Computed values

Q: What does LDA give for Co8SiGe3 (space group Imm2) (at 16 GPa)?
A: The average DOS within approximately ±0.4 eV of the Fermi level is 1.059 states/eV per atom.

Q: What does r2SCAN+rVV10 give for Hg2O (space group Pn-3m)?
A: The average DOS within approximately ±0.2 eV of the Fermi level is 0.278 states/eV per atom.

Q: What does SevenNet-0 (machine-learned potential) give for AuCu5Br6 (space group P3m1)?
A: The ΔEf is -0.3 eV/atom.

Task: estimate the PBE+D3(BJ) result for B2NP (space group P-6m2).
Answer: compression modulus 92 GPa

Task: estimate the PBEsol result for BeNi (space group Pm-3m) (+1.6% biaxial strain in the (001) plane, other dimensions held).
Answer: average distance from each atom to its closest neighbor 2.261 Å, smallest first-neighbour distance of beryllium 2.261 Å and maximum distance from Be to its first-shell neighbors 2.261 Å

Task: estimate the optB88-vdW result for PtSSe (space group C2/m) (+4.5% biaxial strain in the (010) plane).
Answer: volume per atom 22 Å^3/atom

Q: What does vdW-DF2 give for CsPbI3 (space group P4/mbm)?
A: The volume per atom is 53 Å^3/atom.
In experiments on CsPbI3 (Pnma), the volume is 47.46 Å³/atom (295 K, diffraction).

Q: What does PBE give for a two-dimensional (2D) nanosheet of InGaSe2 (remark: doubtful)?
A: The E_vac − E_CBM is 4.1 eV.

Task: estimate the PET-MAD-S 1.6 (machine-learned potential) result for Na2PbClF6 (space group Fm-3m) (remark: without LO-TO splitting).
Answer: highest optical phonon frequency at Γ 490 cm-1

Task: estimate the PBE result for CdSiN2 (space group R3m).
Answer: ΔEf -0.1 eV/atom

Q: What does HSE06@PBE give for Tl3AsSe3 (space group R3m) (+2% biaxial strain in the (10-10) plane, other dimensions held)?
A: The computed band gap Eg is 1.5 eV.
Experiment gives unstrained Tl3AsSe3 (R3m) a band gap of 1.3 eV.

Task: estimate the PBEsol result for Ba2LaAg3O6 (space group P4/mmm) (+4.5% biaxial strain in the (110) plane).
Answer: lattice parameter a 4.116 Å, lattice parameter c 12.90 Å, ρ_calc 6.349 g/cc, average distance from each atom to its closest neighbor 2.235 Å, smallest first-neighbour distance of barium 2.849 Å and maximum distance from Ba to its first-shell neighbors 3.090 Å